Computed values

r2SCAN gives MoSiC2 (P3m1) an elastic constant C$_{33}$ of 486.5 GPa, an elastic constant C$_{44}$ of 65.31 GPa, a Poisson's ratio (Voigt–Reuss–Hill average) of 0.325, an isotropic aggregate V$_{P}$ of 8.095 km/s, a transverse acoustic velocity v$_{T}$ in polycrystalline form of 4.120 km/s and a θ$_{D}$^el of 609.4 K.

PBE gives Ge2 Si1 Zr1 (Cm, #8) an avg. NN distance at the Zr site (4 neighbors) of 2.782 angstrom.

PBE predicts that OsSe2 (Pnnm) (remark: without LO-TO splitting) has an ω$_{max}$(Γ) of 294 1/cm.

GLLB-SC gives zinc-blende AlP (F-43m) (+1.6% biaxial strain in the (110) plane) a theoretical E$_{gap}$ of 2.69 eV. In the lab, unstrained AlP (F-43m) shows a band gap of 2.45 eV (300 K).

r2SCAN gives ZrTiN2 (P4/mmm) an electronic DOS in a window of about ±0.2 eV centered on the Fermi energy of 0.420 states/eV per atom and an avg. Fermi velocity v$_{F}$ of 7.234 10⁵ m/s.

r2SCAN+rVV10 gives a nanosheet of Bi1 La1 O1 S2 an ionization potential (IP) of 5.43 eV.

GW (G₀W₀@PBE) gives CuAu-ordered GaAlAs$_{2}$ (P$\bar{4}$m2, #115) a theoretical lowest direct bandgap of 1.351 eV.

GFN1-xTB (tight binding) predicts that C1 Si1 (I$\bar{4}$m2, #119) has a V/N of 11.5 Å3/atom. As measured, C1 Si1 (24-layer polytype, R3m) has a volume of 10.37 Å³/atom (diffraction).